When Hf2PbGeO8 [#65] is calculated with DD-PBE0, the theoretical smallest direct gap is 2.823 eV.

We ran HSE06 on Cs3RbNa2As2 [#156] (using the Cs3RbNa2P2 cell parameters) (remark: doubtful: it relaxed to a cell whose proportions differ from the given one's by over 8%) and found that its theoretical smallest direct gap is 0.631 eV.

When Hg3Zn3S5Se [#156] is calculated with GLLB-SC, the theoretical smallest direct gap is 1.113 eV.

We ran HSE06 on CaSc2ZrO6 [R3] (+3.6% shear strain between [11-20] and [0001]) and found that its theoretical smallest direct gap is 6.173 eV.

We ran WC on Ge2STe [#8] (under biaxial strain of +1% in the (001) plane) and found that its theoretical smallest direct gap is 0.444 eV.

We ran r2SCAN+D4 on chalcopyrite copper gallium diselenide [#122] (under biaxial strain of +1% in the (100) plane) and found that its theoretical smallest direct gap is 0.593 eV. Experimentally, unstrained CuGaSe2 (chalcopyrite, I-42d) has a band gap of 1.7 eV (direct).

When chalcopyrite copper gallium sulfide (under uniaxial strain of -1% in the [110] direction) is calculated with r2SCAN, the theoretical smallest direct gap is 1.274 eV. As measured, unstrained CuGaS2 (chalcopyrite, I-42d) has a band gap of 2.38 eV (298 K).

We ran B1WC on GaAlBP3 [#156] (under 8 GPa) and found that its theoretical smallest direct gap is 2.308 eV.

When CdHg2Zn2S5 [#160] is calculated with DSH, the theoretical smallest direct gap is 1.818 eV.

We ran HSE06 on LuFCl2 [C2/c] and found that its theoretical smallest direct gap is 6.422 eV.

We ran PBEsol on BaAlBO3F2 [#176] and found that its theoretical smallest direct gap is 6.558 eV. When BaAlBO3F2 (P-62c) is measured, the optical gap is 7.52 eV (UV absorption edge).

We ran WC on Cd2Zn2S3Se [#35] (under uniaxial strain of +2.4% in the [010] direction) and found that its theoretical smallest direct gap is 1.046 eV.

We ran HISS on barium nickelate [#186] (under uniaxial strain of -1.5% in the [11-20] direction) and found that its theoretical smallest direct gap is 3.632 eV.

We ran HSE06 on Al2BP2As [#119] (under biaxial strain of -2.4% in the (001) plane, other dimensions fixed) and found that its theoretical smallest direct gap is 1.559 eV.

We ran HSE06 on SiGeO4 [#1] (under biaxial strain of -0.5% in the (100) plane) and found that its theoretical smallest direct gap is 6.465 eV.

When InAl3AsSb3 [#160] is calculated with HSE06, the theoretical smallest direct gap is 1.052 eV and the hole mass (harmonic mean over directions) is 0.176 m_e.

We ran WC on NaLuPo2 [#166] (under uniaxial strain of +1.6% in the [11-20] direction) and found that its theoretical smallest direct gap is 1.176 eV.

When HfTeSe [#12] (under biaxial strain of +1.5% in the (100) plane) is calculated with rVV10 (remark: doubtful: the gap is so narrow that the bands may be crossed or inverted), the theoretical smallest direct gap is 0.287 eV.

When YSc2InN4 [#123] (under biaxial strain of +1% in the (001) plane) is calculated with HSE06, the theoretical smallest direct gap is 1.271 eV.

When LuInN2 [#141] is calculated with DD-r2SCANH, the theoretical smallest direct gap is 2.232 eV.

When MgHg3S4 [#115] is calculated with GLLB-SC, the theoretical smallest direct gap is 1.026 eV.

When HgCdSe2 [#8] (using the HgCdS2 cell parameters) is calculated with HSE06, the theoretical smallest direct gap is 0.886 eV.

We ran revM06 on BaSb2O4 [#166] and found that its theoretical smallest direct gap is 4.938 eV.

When MgAg2SiTe4 [I-42m] (-1% biaxial strain in the (100) plane) is calculated with SCAN, the theoretical smallest direct gap is 0.862 eV.

We ran PBEsol on mercury tungstate [#88] and found that its theoretical smallest direct gap is 1.991 eV.

We ran r2SCAN on B2PAs [#115] (+3% shear, axes [100] and [001]) and found that its theoretical smallest direct gap is 1.449 eV.

When BaSrCa2P2O [I4mm] (+1% uniaxial strain along [001], other dimensions held) is calculated with HISS, the theoretical smallest direct gap is 1.797 eV, the energy relative to the unstrained cell is 0.717 meV/atom and the uniaxial stress, positive in tension is 0.916 GPa.

We ran DSH on BaZnOSe [Cmcm] (on the lattice of BaZnOS) and found that its theoretical smallest direct gap is 3.830 eV.

We ran SCAN+rVV10 on macedonite (lead titanate) (under biaxial strain of +1.5% in the (110) plane) and found that its theoretical smallest direct gap is 2.710 eV.

When Rb2SCl6 [#225] is calculated with DD-PBE0, the theoretical smallest direct gap is 4.030 eV.

We ran sX-LDA on monoclinic calcium carbide-II and found that its theoretical smallest direct gap is 3.649 eV.

We ran DD-r2SCANH on LaHfTaO6 [#102] and found that its theoretical smallest direct gap is 5.693 eV.